Calculations on CsCdClI2 (Pmmm) with HSE06@PBE yield a calculated smallest direct gap of 2.573 eV.

In experiments on unstrained HfO2 (phase not stated), the smallest direct gap is 5.9 eV. With PBE0@PBE, we obtain for HfO2 (Pca2_1) (sheared by +4.5% between the [100] and [010] axes) a calculated smallest direct gap of 7.256 eV.

Calculations on SnSiO4 (P2_1) ((010) biaxial strain, ε_∥ = -1.5%, ε_⊥ = 0) with PBE0@PBE yield a calculated smallest direct gap of 5.148 eV.

Experimentally, GaP0.5As0.5 (alloy, F-43m) has a smallest direct gap of 2.04 eV (polycrystal, 1e+17 carriers per cm³, 300 K, electroreflectance). With GW (G₀W₀@PBE), we obtain for Ga2PAs (P3m1) ((0001) biaxial strain, ε_∥ = +2.4%, ε_⊥ = 0) a calculated smallest direct gap of 1.025 eV.

With DFT (PBE), we obtain for Zn2HfSiO6 (R3) a calculated smallest direct gap of 3.401 eV.

With HSE06@PBE, we obtain for an isolated sheet of ZrCl2 a calculated smallest direct gap of 1.163 eV.

In the lab, BaTiO3 (Pm-3m) shows a band gap of 3.41 eV (thermal gap from high-temperature equilibrium conductivity (above 600 C), conductivity minimum vs PO2). With B3LYP, we obtain for cubic perovskite BaTiO3 a calculated smallest direct gap of 3.430 eV.

As measured, Mg2Ge (Fm-3m) has a smallest direct gap of 1.6 eV (fluorite, Γ15 to Γ1 transition, from optical spectra). Calculations on antifluorite Mg2Ge (Fm-3m) with DFT-LDA (remark: doubtful: the gap is so narrow that the bands may be crossed or inverted) yield a calculated smallest direct gap of 0.950 eV.

Measurements on GaN (P63mc) find a band gap of 3.39 eV (2H, direct). Calculations on wurtzite GaN (P63mc) with PBEsol+D3(BJ) yield a calculated smallest direct gap of 1.962 eV.

Experiment gives BN (hexagonal (layered), P63/mmc) a smallest direct gap of 6.42 eV (film, 300 K, photocurrent excitation spectroscopy). Calculations on h-BN (P63/mmc) (+1.12% shear strain between [11-20] and [1-100]) with PBE+D2 yield a calculated smallest direct gap of 3.567 eV.

In experiments on ZnTe (cubic, F-43m), the band gap is 2.26 eV (300 K). With PBE0@PBE, we obtain for ZnTe (P3m1) a calculated smallest direct gap of 2.785 eV.

With LAK, we obtain for LiLaSb2O7 (I-4m2) a calculated smallest direct gap of 1.204 eV.

Calculations on MgZnSe2 (R3m) ((0001) biaxial strain, ε_∥ = +1.5%, ε_⊥ = 0) with DFT (PBEsol) yield a calculated smallest direct gap of 1.552 eV.

Calculations on W3MoS2Se6 (P3m1) (-2% strain applied along the [1-100] axis) with HSE06@PBE yield a calculated smallest direct gap of 1.793 eV.

Calculations on In2Ga2SeTe3 (Fmm2) (biaxially strained by -3% in the (100) plane) with r2SCAN+rVV10 (remark: doubtful: the gap is so narrow that the bands may be crossed or inverted) yield a calculated smallest direct gap of 0.546 eV.

Calculations on cubic CsPbBr3 (Pm-3m) (+1% strain applied along the [110] axis) with GW (G₀W₀@PBE) yield a calculated smallest direct gap of 2.397 eV.